First-principles data

Formula & Symmetry & Case & Functional & Remark & Result & experiment \\
\hline
ordered Zr$_{0.2}$Ti$_{0.8}$N & I4/m & - & GFN1-xTB (tight binding) & - & elastic constant C44 105.3 GPa; Poisson's ratio (Hill average) 0.291; longitudinal speed of sound in a polycrystal 7.777 km/s; transverse speed of sound in a polycrystal 4.222 km/s; elastic Debye temperature 665.8 K & - \\
Al3 Co2 Cu1 W2 & Pmmm & at 12 GPa & GGA-PBE & - & longest distance from W to its first shell of neighbours 2.689 Å; change in volume -5.538 % & - \\
anatase TiO2 & I41/amd & - & GGA-PBEsol & - & calculated smallest direct gap 2.415 eV & smallest direct gap 3.5 eV (anatase) \\
ordered Co$_{2}$Sb$_{0.75}$As$_{0.25}$ & P4mm & spins ferromagnetic & GGA-PBEsol & doubtful & spin polarisation near the Fermi level -49.60 %; largest spin moment on one atom 1.366 μB & - \\
Au1 In2 & P$\bar{3}$m1 & - & PET-OMAD-S (machine-learned potential) & - & volume 22.5 Å³/atom & Au1 In2 (Fm-3m): volume 22.91 Å³/atom (diffraction) \\
As1 Br1 Co2 & P3m1 & at 4 GPa & r²SCAN & - & net magnetic moment 0.30 μB/atom & - \\
ordered Ba$_{0.5}$Ca$_{0.5}$Cr$_{2}$O$_{4}$ & Cmc2$_{1}$ & - & PBE+U & - & volume 13.7 Å³/atom & - \\
Al1 O6 V3 & R3 & +2.4% uniaxial strain along [0001], other dimensions held & GGA-PBE & - & mean distance to the nearest neighbour 1.952 Å; shortest distance from Al to its first shell of neighbours 1.888 Å; longest distance from Al to its first shell of neighbours 2.027 Å & - \\
Ge1 I2 La1 Y1 & R3m & +2% biaxial strain in the (0001) plane & PET-OMAD-S+D3(BJ) (machine-learned potential) & - & volume 32.1 Å³/atom & - \\
Ni3 Pd2 Ru1 Si3 & Amm2 & +1.5% biaxial strain in the (001) plane & GGA-PBEsol & - & volume 12.4 Å³/atom & - \\
zinc-blende HgSe & F-43m & +2.4% biaxial strain in the (001) plane & r²SCAN & - & energy relative to the unstrained cell 3.427 meV/atom; mean in-plane stress, positive in tension 0.792 GPa & - \\
L10 NiFe & P4/mmm & - & r²SCAN & doubtful: it includes the strain energy of another functional's geometry & formation energy -0.09 eV/atom & - \\
B3 In1 P4 & R3m & at 3 GPa & GGA-PBE & - & volume 14.2 Å³/atom & - \\
Zr2MoCN2 & P3m1 & - & PET-MAD-S 1.6 (machine-learned potential) & - & bulk modulus 245 GPa & - \\
Cl2 Cu1 & Pnnm & -2% biaxial strain in the (010) plane & rev-vdW-DF2 & - & longest distance from Cu to its first shell of neighbours 2.257 Å; strain normal to the (010) plane 1.986 % & - \\
LaNiAl3 & I4mm & - & GGA-PBE & - & resistivity times mean free path, ρλ (in the basal plane) 13.31 10⁻¹⁶ Ω m²; resistivity times mean free path, ρλ (along c) 14.58 10⁻¹⁶ Ω m²; Poisson's ratio (Hill average) 0.268; longitudinal speed of sound in a polycrystal 5.575 km/s; transverse speed of sound in a polycrystal 3.140 km/s; elastic Debye temperature 386.9 K & - \\
α-quartz GeO$_{2}$ & P3$_{2}$21 & +1.5% uniaxial strain along [1-100], other dimensions held & GGA-PBEsol & - & energy relative to the unstrained cell 0.251 meV/atom; uniaxial stress, positive in tension 0.815 GPa & - \\
Ag1 La3 S7 Si1 & P6$_{3}$ & -2.25% uniaxial strain along [0001] & HSE & - & calculated smallest direct gap 2.931 eV & - \\
ZnSiO3 & Cm & - & r²SCAN & - & mean electron effective mass 0.35 m_e & - \\
Cs1 F9 Mn2 Rb2 & P6$_{3}$/mmc & - & r²SCAN & - & largest spin moment on one atom 3.770 μB & - \\
Ni3Zn & Pm-3m & - & GGA-PBEsol & - & volume 10.9 Å³/atom & - \\
Rh & P6$_{3}$/mmc & - & GGA-PBEsol & - & density of states within about 0.2 eV of the Fermi level 1.479 states/eV per atom; mean Fermi velocity 4.150 10⁵ m/s & - \\
corundum-type Mg4Ta2O9 & P-3c1 & +3% biaxial strain in the (11-20) plane, other dimensions held & GGA-PBEsol & - & calculated band gap 4.26 eV & - \\
Co4GeSi3 & R3 & at 8 GPa & r²SCAN & - & volume 10.6 Å³/atom & - \\
As1 Cu3 Li3 P1 & P3m1 & +1% uniaxial strain along [1-100] & PET-OMat-S (machine-learned potential) & - & energy relative to the unstrained cell -0.146 meV/atom; uniaxial stress, positive in tension 0.005 GPa & - \\
C3 Ge3 Nb1 Si5 & P3m1 & - & MACE-MPA-0 (machine-learned potential) & doubtful: it includes the strain energy of another functional's geometry & formation energy 0.13 eV/atom & - \\
Ge3Si & R3m & - & GW (G₀W₀@PBE) & - & calculated smallest direct gap 1.028 eV & - \\
ordered BaZr$_{0.5}$Ti$_{0.5}$O$_{3}$ & P4mm & started as Cm & PET-MAD-S 1.6 (machine-learned potential) & - & energy relative to the P4mm structure 0.00 meV/atom & - \\
Al1 La2 O6 Sc1 & I4/m & +3% biaxial strain in the (001) plane, other dimensions held & HSE & - & calculated smallest direct gap 5.108 eV & - \\
h-BN & - & -2% uniaxial strain along [11-20] & HSE06@PBE & - & calculated smallest direct gap 4.902 eV & BN (hexagonal layered, P63/mmc): smallest direct gap 6.36 eV (film, 300 K, photocurrent excitation spectroscopy) \\
MgHg3Ge2Se8 & C2 & -0.8% biaxial strain in the (001) plane & PBEsol+D3(BJ) & - & volume 24.7 Å³/atom & - \\
2H-CuInO2 & P63/mmc & - & GGA-PBEsol & - & calculated smallest direct gap 0.737 eV & - \\